Calculated properties

| Formula | Space group | Case | Method | Remark | Result | experiment |
|---|---|---|---|---|---|---|
| InSnCu2 | #164 | 2/2 superlattice | HSE06 hybrid DFT | - | calculated Eg 0.00 eV | - |
| CsRhS2 | #166 | - | PET-OMat-S (machine-learned potential) | - | c44 29.02 GPa; Poisson's ratio from the Hill-averaged bulk and shear moduli 0.276; polycrystalline P-wave velocity 4.319 km s⁻¹; transverse sound velocity vt of the polycrystalline aggregate 2.404 km s⁻¹; Debye temperature from elastic constants 281.1 K | - |
| ZrNb2N | #129 | - | HSE06 hybrid DFT | - | density of electronic states g(E) within roughly 0.4 eV on either side of the Fermi level 0.569 states/eV per atom | - |
| FeIr4ZnGa2 | P4/mmm | - | DFT (PBEsol) | - | average volume per atom 13.5 Å^3/atom | - |
| orthorhombic TiPd martensite | - | - | r2SCAN meta-GGA | - | average volume per atom 15.5 Å^3/atom | TiPd (Pm-3m): volume 16.08 Å³/atom (diffraction) |
| ordered IrSnSe0.5S0.5 | #7 | 2/2 superlattice | HSE06 hybrid DFT | - | average volume per atom 19.3 Å^3/atom | - |
| MoTaO4 | #10 | - | rMGGAC | - | maximum spin magnetic moment on a single atom 2.495 μ_B | - |
| AgAu | #51 | 1/1 superlattice | DFT (PBEsol) | - | Debye temperature from elastic constants 203.1 K | - |
| B2AsP | P-4m2 | 2 + 2 superlattice | DFT (PBEsol) | - | CBM effective mass 0.33 m_0 | - |
| Sc3Zr | #11 | - | DFT-LDA | doubtful: the average over energy may be far from the value at the Fermi level itself, and can even change the other way | density of electronic states g(E) within roughly 0.4 eV on either side of the Fermi level 1.574 states/eV per atom | - |
| Pb2CdS3 | #71 | - | DFT (PBEsol) | - | Hill shear modulus 27.25 GPa; VRH Young's modulus 71.73 GPa; Poisson's ratio from the Hill-averaged bulk and shear moduli 0.316; polycrystalline P-wave velocity 3.732 km s⁻¹; transverse sound velocity vt of the polycrystalline aggregate 1.935 km s⁻¹; Debye temperature from elastic constants 224.5 K | - |
| DyH3 | #194 | - | r2SCAN meta-GGA | - | average volume per atom 9.5 Å^3/atom | - |
| RuBC | #25 | 1/1 superlattice | r2SCAN meta-GGA | - | density 7.737 g/cc; mean distance to the closest neighbouring atom 1.772 angstrom; unit-cell parameter a 2.737 angstrom; unit cell dimension b 4.645 angstrom; c lattice constant 4.183 angstrom; average distance from B to its 3 nearest neighbors 1.657 angstrom | - |
| Gd2VAsO8 | #51 | 2/2 superlattice | PET-OMat-S (machine-learned potential) | - | Hill shear modulus 47.03 GPa; VRH Young's modulus 124.3 GPa; Poisson's ratio from the Hill-averaged bulk and shear moduli 0.322; polycrystalline P-wave velocity 5.673 km s⁻¹; transverse sound velocity vt of the polycrystalline aggregate 2.909 km s⁻¹; Debye temperature from elastic constants 401.1 K | - |
| Mo3WS4Se4 | Pm | - | rev-vdW-DF2 | - | ΔEf -0.84 eV per atom | - |
| Mo2NiPt | #10 | 4/4 superlattice | r2SCAN meta-GGA | - | average volume per atom 14.1 Å^3/atom | - |